Calculated properties

rock-salt SnSe [Fm-3m] / PBE / cell volume per atom: 28 Å³ per atom [measured: volume 27.27 Å³/atom (diffraction)]
Na4SeSO8 [F222] / LDA / cell volume per atom: 13 Å³ per atom
Sr2N [R-3m] / PET-MAD-S 1.6 (machine-learned potential) / cell volume per atom: 29 Å³ per atom
theta-Al2O3 [C2/m] / CHGNet 0.3.0 (machine-learned potential) / cell volume per atom: 10 Å³ per atom [measured: volume 9.37 Å³/atom (diffraction)]
Ag2CO3 [P21/m, No. 11] / PBEsol / cell volume per atom: 12 Å³ per atom [measured: volume 12.57 Å³/atom (diffraction)]
As2Ga3InP2 [P1, No. 1] / PBE (remark: doubtful: the cell isn't fully relaxed) / cell volume per atom: 24 Å³ per atom
ScAlO3 [R3c] / PBEsol / cell volume per atom: 10 Å³ per atom [measured: ScAlO3 (Pnma): volume 9.30 Å³/atom (293 K, diffraction)]
Bi4Br3IO4 [Pm, No. 6] / SevenNet-0 (machine-learned potential) / cell volume per atom: 24 Å³ per atom
NiSi2Zr [Pmn21, No. 31] / MACE-MPA-0 (machine-learned potential) / cell volume per atom: 14 Å³ per atom
AuCuSn8 [C222, No. 21] / PBE / cell volume per atom: 26 Å³ per atom
O3SiZn [C2/m, No. 12] / PBEsol / cell volume per atom: 10 Å³ per atom [measured: O3SiZn (C2/c): volume 11.05 Å³/atom (diffraction)]
HfSe2SnTe2 [Pm, No. 6] / PBE+D3(BJ) / cell volume per atom: 28 Å³ per atom